Calculated properties

Formula; Space group; Case; Method; Remark; Result; experiment
tetragonal Al₃In; I4/mmm, tetragonal; -; PET-OMAD-S (machine-learned potential); -; highest zone-center phonon frequency of the computed cell 229.2 cm^-1; -
cubic Li₂PtGa (110); F4̄3m, cubic; 8.5 Å film; PBEsol; -; surface energy σ 1.1 J/m²; -
monoclinic InGaS₃ (010); Cm, monoclinic; 3.8 Å film; PBEsol; doubtful: it includes the strain energy of another functional's geometry; surface energy σ 0.3 J/m²; -
tetragonal MgZnO₂; P4̄m2, tetragonal; -; PBEsol; -; "cell length a 3.251 Å; c-axis lattice parameter 4.482 Å"; -
rhombohedral Al₂CS; R3m, rhombohedral; phosphorus replacing sulfur (PS), 25% P; MS2; -; DOS within ~0.4 eV of EF 0.179 states/eV per atom; -
CoNiGeSi; P21; -; MACE-MPA-0 (machine-learned potential); -; "Hill shear modulus 72.09 GPa; VRH Young's modulus 191.3 GPa; VRH Poisson's ratio 0.327; speed of sound (longitudinal, polycrystalline) 6.025 km/s; aggregate shear-wave velocity VS 3.055 km/s; ΘD (elastic) 448.6 K"; -
monoclinic SnBiSbTe₄; C2/m, monoclinic; -; r2SCAN; -; DOS within ~0.4 eV of EF 0.374 states/eV per atom; -
monoclinic Pb₅Se₃Te₂ (100); C2/m, monoclinic; 6.4 Å film; PBE0@PBE; -; calculated band gap Eg 2.0 eV; -
titanium monosilicide; -; (010) thin film, about 8 Å thick; r2SCAN; -; DOS within ~0.2 eV of EF 0.737 states/eV per atom; -
Li4MgZnSiGeO8; Pm; -; HSE06; -; calculated band gap Eg 5.7 eV; -
chalcopyrite silver indium disulfide (110); -; 6.2 Å film; PBEsol; -; "mean nearest-neighbor separation 2.426 Å; slab thickness d between the centres of the outermost atoms 4.744 Å; shortest nearest-neighbor distance 2.377 Å"; -
orthorhombic W₃Mo₂ (010); Fmmm, orthorhombic; 6.8 Å film; r2SCAN; doubtful: it includes the strain energy of another functional's geometry; surface energy σ 3.4 J/m²; -
cubic TaNb₃ (110); Fm3̄m, cubic; 11.7 Å film; WC+SOC; -; DOS within ~0.2 eV of EF 1.450 states/eV per atom; -
monoclinic HfSnS₂Se₂; C2/m, monoclinic; freestanding sheet, 2 layers; PBE+D3(BJ); -; "mean nearest-neighbor separation 2.607 Å; thickness between the outermost atoms 9.364 Å; average layer-to-layer distance 6.060 Å"; -
CoCuSi₂; -; (010) thin film, about 11 Å thick (on the ordered crystal's own axes), with Au for the outermost Cu; r2SCAN; -; DOS within ~0.2 eV of EF 0.501 states/eV per atom; -
trigonal TaMoSSe₃; P3m1, trigonal; arsenic replacing sulfur (AsS), 1 in 4; LDA; -; DOS within ~0.4 eV of EF 0.377 states/eV per atom; -
orthorhombic CoNi₂Si₆; Immm, orthorhombic; -; r2SCAN+rVV10; -; heat of formation -0.4 eV atom⁻¹; -
rhombohedral Mg₂Pt₃O₈ (0001); R3̄m, rhombohedral; 14.5 Å film; PBE; -; VBM depth below vacuum 6.9 eV; -
monoclinic PtCu₃ (010); C2/m, monoclinic; 6.8 Å film; PET-MAD-S 1.6 (machine-learned potential); -; surface energy σ 2.0 J/m²; -
rhombohedral HfNbCN; R3m, rhombohedral; tungsten replacing niobium (WNb), 1 in 7; PBEsol; -; DOS within ~0.4 eV of EF 0.316 states/eV per atom; -
tetragonal RuCoSi₂ (110); P4/mmm, tetragonal; 4.1 Å film; PBE; -; "mean nearest-neighbor separation 2.389 Å; slab thickness d between the centres of the outermost atoms 2.034 Å; shortest nearest-neighbor distance 2.354 Å"; -
hexagonal YAuGe (112̄0); P6₃mc, hexagonal; 9.0 Å film; PBE; -; calculated band gap Eg 0.0 eV; bulk YAuGe (P63mc): band gap 0 eV (a metal, no gap)
VCo2Si6; P-3m1; Sn substituting for Si (next to 1 Co, 3 Si and 3 V), 1 in 24; LDA; -; DOS within ~0.4 eV of EF 0.492 states/eV per atom; -
monoclinic TiPtSe₂Te₂; Pm, monoclinic; freestanding sheet, 1 layer; r2SCAN+D3(BJ); doubtful; work function φ 5.0 eV; -